DFT results

hybrid DFT (HSE06) run on HfTa₃ intermetallic (space group Fm3̄m, #225) finished: formation energy from the elements = 0.1 eV/atom
BEEF-vdW run on LaPdAs (lanthanum palladium arsenide) (space group I4₁md, #109) finished: V/N = 23 Å3/atom
DFT (PBEsol) run on niobium monosulfide (space group P6̄m2, #187), +1.5% uniaxial strain along [1-100] finished: V/N = 15 Å3/atom; vs observed: unstrained NbS (P-6m2): volume = 15.55 Å³/atom (diffraction)
DFT (r2SCAN) run on PbSn₄Se₅ (lead tin selenide) (space group C2/m, #12), +2.4% biaxial strain in the (001) plane, other dimensions held finished: strain-induced change in total energy = 11.93 meV atom⁻¹, mean in-plane normal stress in the tension-positive convention = 2.745 GPa